First-principles data

KAlO2 (potassium aluminate) (space group I-42d) / a fit to the RPA's screening (on r2SCAN's bands) / inverse screening length: 1.40 Å⁻¹
Ba2YGaTe5 (space group Cmc21) / HSE06 / calculated Eg (direct): 1.08 eV [experiment: band gap = 1.08 eV (powder, diffuse reflectance)]